First-principles data

KP [#19] / r2SCAN+rVV10 / volume per atom: 27.1 Å³/atom [measured: volume = 27.59 Å³/atom (diffraction)]
chalcopyrite CuBS₂ / r2SCAN+rVV10 / G: 70 GPa / modulus of elasticity: 177 GPa
SrAg₂Au₄ [#139] / DFT-r2SCAN / G: 25 GPa / modulus of elasticity: 68 GPa
GdPd₃(111) surface [#221] / DFT-r2SCAN (remark: on (111), with the saddle 0.63 eV below the gas) / kinetic barrier to dissociative adsorption of H₂S gas with the r2SCAN meta-GGA: 0.00 eV